Calculated properties

compound; space group; system; functional; remark; result; lab value
Sn₄Ni; Fmmm; -; SOGGA11; -; mean density of states in a window of roughly ±0.4 eV centred on EF 0.501 states/eV per atom; -
Mg3Sn3S2Se4; P-3m1; -; r²SCAN; -; formation energy -0.9 eV atom⁻¹; -
PbSn₃Mo₄O₁₆; R3; -; GGA-PBEsol; -; "speed of sound (longitudinal, polycrystalline) 2.798 km s⁻¹; transverse acoustic velocity vT in polycrystalline form 1.694 km s⁻¹; θD from the mean sound velocity 220.5 K"; -
Ru₂ScGeP; I4mm; lattice fixed to that of LaRu₂GeP; HSE; -; mean density of states in a window of roughly ±0.2 eV centred on EF 0.296 states/eV per atom; -
Zr4RuCu; Cmmm; -0.5% biaxial strain in the (100) plane; r²SCAN; -; minimum optical phonon frequency ω_min at the Γ point (imaginary modes negative) 96.64 cm^-1; -
RbKTl2Ag4Te4; C2/m; -; r²SCAN; -; "reciprocal of the direction-averaged inverse hole effective mass 0.437 m_0; Hill-averaged shear modulus GH 14.25 GPa; E_Hill 36.60 GPa; Hill-averaged Poisson ratio 0.284; speed of sound (longitudinal, polycrystalline) 2.712 km s⁻¹"; -
GaPtSc; P-6m2; -; LAK; -; cell volume per atom 18 Å³ per atom; -
Co₂BaB₂; I4/mmm; -; GGA-PBEsol; -; "ρλ perpendicular to the c-axis 17.51 10⁻¹⁶ Ω m²; ρ0λ along c 29.05 10⁻¹⁶ Ω m²; Hill-averaged Poisson ratio 0.260; speed of sound (longitudinal, polycrystalline) 5.438 km s⁻¹; transverse acoustic velocity vT in polycrystalline form 3.095 km s⁻¹; θD from the mean sound velocity 419.9 K"; -
ZnMgSeS; Pna2₁; -; GGA-PBEsol; -; cell volume per atom 22 Å³ per atom; -
RuTaLiGe; F-43m; -; GGA-PBEsol; -; "elastic stiffness c44 125.8 GPa; Hill-averaged Poisson ratio 0.303; speed of sound (longitudinal, polycrystalline) 5.320 km s⁻¹; transverse acoustic velocity vT in polycrystalline form 2.830 km s⁻¹; θD from the mean sound velocity 391.9 K"; -
Zn₂YGe; P4/mmm; +2.4% (001) biaxial strain, out-of-plane dimension fixed; HSE; -; calculated bandgap 0.0 eV; -
CaIn2TiO6; R3; -; r2SCAN+D3(BJ)-ATM; doubtful: it includes the strain energy of another functional's geometry; formation energy -2.6 eV atom⁻¹; -
N₂S₃O₂; C2/c; at p = 4 GPa; r2SCAN+D3(BJ); -; "unit cell dimension a 15.64 Å; cell length b 4.290 Å; c-axis lattice parameter 5.956 Å; calculated density 2.620 g cm⁻³; avg. NN distance rNN 1.513 Å; minimum first-shell coordination distance d_min of S 1.471 Å"; N2S3O2 (C2/c): a = 16.329, b = 4.518 Å (X-ray structure determination, on the paper's own axes)
CuNa₃Cl₄; I-42m; -; r²SCAN; -; cell volume per atom 26 Å³ per atom; -
AlSb; F-43m; -; PET-MAD-S 1.6 (machine-learned potential); without LO-TO splitting; top zone-centre optical mode 305 cm^-1; highest zone-centre phonon = 319 cm⁻¹ (infrared reststrahlen reflectivity)
K2HgTe2; I4/mmm; -; HSE; -; "E_onset (α = 10 μm⁻¹) 3.647 eV; power reflection coefficient at 589 nm 13.13 %; n(589 nm) 2.137; extinction coefficient at 589 nm 0.000; n(193 nm) 1.681; extinction coefficient at 193 nm 0.908"; -
Pt₃Mn₆WMo₂; C2/m; -; MACE-MPA-0 (machine-learned potential); -; formation energy -0.2 eV atom⁻¹; -
Fe₂Sr₃O₅; Immm; -; r²SCAN; -; "mean density of states in a window of roughly ±0.2 eV centred on EF 0.213 states/eV per atom; spin polarization P close to the Fermi level -53.29 %; largest local magnetic moment (spin contribution) 3.336 μB"; ordered moment = 2.76 μB (for Fe, 1.4 K, neutron powder diffraction)
LiTeF6; Fm-3m; -; r2SCAN-L; -; mean density of states in a window of roughly ±0.2 eV centred on EF 0.444 states/eV per atom; -
Ge₂S₃Se; Cm; -; rVV10; -; formation energy -0.3 eV atom⁻¹; -
VMgO₃; Cmcm; [001] axis strained uniaxially by -2%; PBEsol+U; -; calculated bandgap 2.6 eV; -
AlBNP; Pmc2₁; ε_biax = +1% in the (001) plane; r2SCAN+rVV10; -; calculated bandgap 1.0 eV; -
Ga4NPAs2; P-4m2; -; GGA-PBEsol; -; formation energy -0.2 eV atom⁻¹; -
thorium nitride fluoride; R-3m; -; HSE; -; cell volume per atom 16 Å³ per atom; -